First-principles data

We ran PBEsol+SOC on a (001)-oriented surface of tetragonal NpS2 (space group P4/nmm, #129) (t_film = 14.9 Å) and found that its electron work function is 4.41 eV.
When Al substituting for In (4-fold site) in ScIn2S4 (space group Imma) (1 in 8) is calculated with BEEF-vdW, the electronic DOS in a window of about ±0.4 eV centered on the Fermi energy is 0.326 states/eV per atom.
When tetragonal RhPdZnGa (space group P4mm, #99) is calculated with DFT (PBEsol), the electronic DOS in a window of about ±0.2 eV centered on the Fermi energy is 0.326 states/eV per atom, the average band velocity magnitude at EF is 5.842 10⁵ m/s, the Voigt–Reuss–Hill shear modulus is 53.07 GPa, the aggregate Young's modulus Y (VRH) is 145.5 GPa, the stiffness matrix element C11 is 216.7 GPa and the stiffness matrix element C12 is 181.4 GPa.
When MgSbSe2Br (space group C2/m) is calculated with TASK (remark: doubtful), the average electron effective mass is 0.41 m_e.
When a (010)-oriented surface of monoclinic NaHgSe (space group C2/m, #12) (t_film = 5.4 Å) is calculated with DFT-LDA, the ionisation energy is 5.15 eV.
When the (100) surface of CrP (space group I41md) (10.5 Å film) is calculated with DFT (r2SCAN) (remark: doubtful: it includes the strain energy of another functional's geometry), the surface formation energy is 1.92 J/m².
We ran DFT (r2SCAN) on a neutral Si-on-Ni antisite defect in rhombohedral Nb2Ni3Si (space group R-3m, #166) (24-atom cell, μi = μi(pure element)) and found that its formation energy is -1.34 eV.
When monoclinic MgCd2ZnTe4 (space group Cm, #8) is calculated with DFT (r2SCAN), the average electron effective mass is 0.13 m_e.
When Se-site Re in β-indium monoselenide (6.25% Re-doped) is calculated with hybrid DFT (HSE06), the calculated widest gap in the density of states around EF is 0.761 eV, the calculated occupied-unoccupied gap is 0.761 eV, the total spin moment per cell is 3 μ_B and the largest local spin magnetic moment μ_spin is 2.719 μ_B. As measured, undoped InSe (P63/mmc) has a band gap of 1.34 eV (12 K, photoluminescence).
We ran DFT (PBEsol) on a neutral Ni vacancy (next to 1 Ge and 11 Ni) in tetragonal Ni8Ge (space group I4/mmm, #139) (27-atom host supercell) and found that its electronic DOS in a window of about ±0.4 eV centered on the Fermi energy is 1.502 states/eV per atom, its total spin moment per cell is 6.641 μ_B and its largest local spin magnetic moment μ_spin is 0.390 μ_B.
When a neutral Nb vacancy in tetragonal Nb2FePtSn2 (space group I-42d, #122) (24-atom cell, μi = μi(pure element)) is calculated with DFT (PBEsol) (remark: doubtful), the formation energy is 3.39 eV.
When a (110)-oriented surface of monoclinic PbCO2Cl (space group C2/m, #12) (t_film = 8.3 Å) is calculated with hybrid DFT (HSE06), the surface formation energy is 0.11 J/m².
When a (010)-oriented surface of orthorhombic TlO4Cl (t_film = 8.6 Å) is calculated with hybrid DFT (HSE06), the calculated Eg (direct) is 6.016 eV.
When I-site Te (site 2 of 3) in orthorhombic Zr2I5Cl (space group Amm2, #38) (5% Te-doped) is calculated with r2SCAN+rVV10 (remark: doubtful), the total spin moment per cell is 0.000 μ_B and the largest local spin magnetic moment μ_spin is 0.000 μ_B.
We ran DFT (r2SCAN) on a (001)-oriented surface of orthorhombic Zr3CoSi2 (space group Pnma, #62) (t_film = 10.3 Å) and found that its surface formation energy is 1.91 J/m².
When a (11-20)-oriented surface of rhombohedral Ru3Ir3Co (space group R3m, #160) (t_film = 5.3 Å) is calculated with DFT (r2SCAN) (remark: doubtful), the electronic DOS in a window of about ±0.2 eV centered on the Fermi energy is 1.054 states/eV per atom, the spin polarization P close to the Fermi level is -12.75 % and the largest local spin magnetic moment μ_spin is 2.127 μ_B.